DFT results

Formula	Symmetry	System	Theory	Remark	Highest optical phonon frequency at Γ [1/cm]	expt.
tetragonal ordered Si0.5Ge0.5	I-4m2	-	GFN1-xTB (tight binding)	without LO-TO splitting	433	Si0.5Ge0.5 (diamond-type random alloy, Fd-3m): highest zone-centre phonon 490 cm⁻¹ (film, 300 K, Raman scattering)
cubic Zr5SiN8	F-43m	-	PET-OMAD-S (machine-learned potential)	without LO-TO splitting	795	-
SnGe3Si2N8	Pm	-	MACE-MPA-0+D3(BJ) (machine-learned potential)	without LO-TO splitting	940	-
tetragonal KLi2BN2	I4/mmm	under biaxial strain of +0.5% in the (110) plane	LDA	without LO-TO splitting	1710	-
hexagonal gallium phosphide	P63/mmc	-	LDA	without LO-TO splitting	468	GaP (F-43m): highest zone-centre phonon 364.2 cm⁻¹ (far-infrared ellipsometry)
trigonal potassium hexafluororhodate(IV)	P-3m1	-	r2SCAN	without LO-TO splitting	586	-
tetragonal Ca2ScMnBi4	P-4m2	-	PET-OMat-S (machine-learned potential)	without LO-TO splitting	209	-
GeWO5	Pmma	-	CHGNet 0.3.0 (machine-learned potential)	without LO-TO splitting	747	-
tetragonal Sc2AlN3	I4/mmm	under uniaxial strain of +3% in the [110] direction	r2SCAN	without LO-TO splitting	746	-
tetragonal WPO5	P4/nmm	-	MACE-MPA-0 (machine-learned potential)	without LO-TO splitting	1043	-
rhombohedral FeCoAl2As2	R-3m	-	MACE-MPA-0 (machine-learned potential)	without LO-TO splitting	258	-
monoclinic ordered BiSbSe0.5Te2.5	Pm	-	PET-MAD-S 1.6 (machine-learned potential)	without LO-TO splitting	172	-
rhombohedral RbLaS2	R-3m	under biaxial strain of +2.4% in the (10-10) plane	PBEsol	without LO-TO splitting	233	-
zinc blende ruthenium nitride	-	-	LDA	without LO-TO splitting	598	-
PdNiGaAg	Cm	-	SevenNet-l3i5 (machine-learned potential)	without LO-TO splitting	226	-
cubic barium tellurate	F-43m	-	PBEsol	without LO-TO splitting	800	-